Calculated properties

| crystal | space group | system | functional | remark | result | observed |
|---|---|---|---|---|---|---|
| Mg2Cd4Zn2PTe7 | Cm, #8 | far pair | PET-OMat-S (machine-learned potential) | - | interaction energy of the pair (negative for attraction) 0.715 eV | - |
| Cs3F2Cl | P-3m1, #164 | (10-10)-oriented surface, 3.8 Å film | r²SCAN+rVV10 | - | electron affinity 0.51 eV | - |
| Ta3Ru | Pm-3n | neutral N interstitial, 32-atom cell | vdW-DF3-opt1 | - | density of states within about 0.4 eV of the Fermi level 0.629 states/eV per atom | - |
| rock-salt CdS | Fm-3m | - | SCAN+rVV10 | - | volume 20.0 Å³ per atom | CdS (F-43m): volume 24.81 Å³/atom (diffraction) |
| BaRuZnP | - | film with its surfaces parallel to the (100) planes, about 8 Å thick (on the ordered crystal's own axes), with Fe for the outermost Ru | DFT-r2SCAN | - | density of states within about 0.2 eV of the Fermi level 0.467 states/eV per atom; spin polarisation near the Fermi level -15.39 %; largest spin moment on one atom 2.128 μB | - |
| PuAl3 | Pm-3m, #221 | neutral point defect Al_i, 32-atom cell | DFT-HSE06 | doubtful: the cells may be in different spin or electronic states, so their differences needn't come from the stated change | density of states within about 0.4 eV of the Fermi level 0.389 states/eV per atom; largest spin moment on one atom 4.789 μB | - |
| Ba2LaRuO6 | R-3, #148 | point defect Ta_Ba, 1 in 6 | DFT-r2SCAN | doubtful: the moment doesn't fit the electron count, so bands are partly filled on this k-mesh | net spin moment of the cell 4.373 μB; largest spin moment on one atom 1.737 μB | - |
| Zr6FeAs2 | P31m, #157 | point defect Si_As, 1 in 6 | r²SCAN+rVV10 | - | substitution energy 1.02 eV | - |
| Pt3Ag | R-3m, #166 | (11-20)-oriented surface, 6.9 Å film | r²SCAN+SOC | - | density of states within about 0.2 eV of the Fermi level 1.119 states/eV per atom | - |
| UV2O6 | P-31m, #162 | - | LDA+U | - | net moment 0.44 μB per atom | - |
| Zr2Cu2Ga3 | P2_1/m, #11 | - | optB88-vdW | - | density of states within about 0.4 eV of the Fermi level 0.386 states/eV per atom | - |
| open-framework Si (Si24) | - | point defect Rh_Si (site 3 of 3), 1 in 36 | DFT-r2SCAN | - | substitution energy 0.84 eV | - |
| FeAlGe | P4/nmm, #129 | (001)-oriented surface, 16.4 Å film | HISS | - | work function 3.91 eV | - |
| HfTiNiSi2 | Pmc2_1, #26 | - | DFT-HSE06 | - | energy of formation -0.79 eV per atom | - |
| MoReS3Te | Pm, #6 | 2D sheet, 5 layers | r²SCAN+D3(BJ) | doubtful | work function 3.88 eV | - |
| Fe2Co3Ni3 | P-4m2, #115 | point defect Mo_Fe (next to 8 Co and 4 Ni), 1 in 8 | DFT-PBEsol | - | substitution energy 0.23 eV | - |